C4H4N4O (P21/c): calculated and measured properties

Volume: calculated: r²SCAN+rVV10 10.7 Å³/atom | lab: 11.82 Å³/atom (293 K, diffraction)